Simulation summary

vdW-DF3-opt1 gives Rh<sub>2</sub>LaB<sub>2</sub>O (No. 139) ([110]–[001] shear strain: +1.5%) an electronic density of states near the Fermi level (within about 0.2 eV) of 0.354 states/eV per atom, a strain-induced change in total energy of 0.819 meV/atom and a shear stress of 1.395 GPa. HSE predicts that A15 V<sub>3</sub>Ge (-1.5% uniaxial deformation along [001]) has a volume of 13 Å3/atom. As measured, unstrained V3Ge (Pm-3n) has a volume of 13.55 Å³/atom (diffraction). HSE gives Ni<sub>2</sub>PtCoAl<sub>8</sub> (No. 12) a volume of 14 Å3/atom. r2SCAN+D3(BJ)-ATM gives Ga<sub>2</sub>Ca<sub>3</sub>O<sub>6</sub> (No. 139) (under 6 GPa pressure) a lowest optical phonon frequency at Γ (imaginary shown as negative) of 100.7 cm^-1, a direction-averaged optical dielectric constant of 3.701, an orientationally averaged refractive index in the long-wavelength limit of 1.924 and a Δn (n<sub>e</sub> − n<sub>o</sub>) of -0.033. LDA gives In<sub>8</sub>AuAg<sub>3</sub> (No. 221) a volume of 22 Å3/atom. r²SCAN predicts that Ni<sub>2</sub>PdCo<sub>2</sub> (No. 12) has an electronic density of states near the Fermi level (within about 0.2 eV) of 0.922 states/eV per atom, a spin polarization ratio near the Fermi energy of -71.26 %, a shear modulus (VRH average) of 81.60 GPa, a modulus of elasticity (Hill average) of 215.3 GPa, a maximum local spin moment of 2.081 μ_B and a VRH Poisson's ratio of 0.320. r2SCAN+D3(BJ) predicts that Ba6InGaO10 (I-42m) has a volume of 18 Å3/atom. r²SCAN predicts that Hf3ZrO8 (P2/m) has an orientationally averaged effective hole mass (harmonic average) of 2.035 m0. r²SCAN predicts that ZnPb<sub>5</sub>MgTe<sub>7</sub> (No. 160) (cell parameters taken from MgCd<sub>5</sub>ZnTe<sub>7</sub>) has a lowest optical phonon frequency at Γ (imaginary shown as negative) of -39.14 cm^-1. PET-OMat-S (machine-learned potential) gives Pb<sub>6</sub>SSe<sub>5</sub> (No. 12) a formation energy of -0.6 eV atom⁻¹. RPA@r2SCAN gives ordered Al<sub>1.5</sub>Ga<sub>0.5</sub>NP (No. 35) a formation energy of -0.8 eV atom⁻¹. DD-r2SCANH gives RbMgSbCl6 (P312) a computed smallest direct gap of 5.902 eV. LAK predicts that L10 PdMn (No. 123) ((001)-plane biaxial strain: +1%) has a computed VBM–CBM gap of 0.0 eV. PET-OMAD-S (machine-learned potential) gives Hf4C3O (Cmmm) an incompressibility of 229 GPa. GGA-PBEsol gives Ta<sub>2</sub>O<sub>5</sub> (No. 65) ([100]–[010] shear strain: +3.6%) (remark: without LO-TO splitting) a highest Γ-point phonon frequency of 855 cm^-1. GGA-PBEsol predicts that Ba3Hf2O7 (I4/mmm) has a volume of 16 Å3/atom.